Simulation summary

compound  symmetry  experimental value  theory  remark  ΔH_f [eV/atom]
Li₂Se₂Sr  P-3m1  -  DFT-PBEsol  -  -1.57
AsCu₂LaSi  I4mm  -  AM05  -  -0.66
HfHgO₃  R-3c  -  DFT-HSE06  -  -2.22
WTaGeSi3  Cm  -  SOGGA11  -  -0.21
HgI₄InSnTl  Cm  -  DFT-PBEsol  -  -0.57
D019 YAl3  P63/mmc  formation enthalpy -186 kJ/mol (give or take 0.019, at 298 K, by high-temperature Calvet calorimetry)  DFT-HSE06  doubtful: it includes the strain energy of another functional's geometry  -0.50
B₈MgTa₃  P6/mmm  -  r²SCAN-L  doubtful: it includes the strain energy of another functional's geometry  -0.54
As₂Ga₅InSb₄  P1  -  DFT-HSE06  -  -0.28
SrCO3  C2/m  SrCO3 (strontianite, Pnma): formation enthalpy -294.6 kcal/mol (298 K)  MS-PBEl  -  -2.22
As₂BiGa₄P  Amm2  -  rev-vdW-DF2  -  -0.17
LaTi₃  Cmmm  -  DFT (LDA)  doubtful: it includes the strain energy of another functional's geometry  0.30
CuPdSr₂  R3m  -  r²SCAN+D3(BJ)  -  -0.30
BaYAgS3  Cmcm  -  DFT (LDA)  -  -1.81
AlGeN₂Ti₄  P-6m2  -  AM05  doubtful: it includes the strain energy of another functional's geometry  -1.38
AgAl₂NiTi₂  P-6m2  -  OFR2  -  -0.31
ordered Cd₀.₄Hg₀.₄Zn₀.₂Te  R3m  -  rMS-RPBEl  doubtful: it includes the strain energy of another functional's geometry  -0.34
Cl₇RbSc₂  Cmmm  -  r²SCAN+D3(BJ)-ATM  -  -2.41
ordered Ba₀.₅Sr₀.₅AuGaSn₂  Amm2  -  DFT-HSE06  -  -0.53
CaCu₂O₄Si  I-42m  -  DFT-PBEsol  -  -1.90
Be3CdS3Se  R3m  -  DFT-PBEsol  -  -0.81
Tl3NbSe4  I-43m  -  DFT (LDA)  doubtful: it includes the strain energy of another functional's geometry  -0.47
Ti2WNi  Fm-3m  -  DFT-HSE06  -  -0.10
MgPd₆Sr  P4/mmm  -  SOGGA  -  -0.32
ordered CdS₀.₄Se₀.₄Te₀.₂  R3m  -  r²SCAN+rVV10  -  -0.70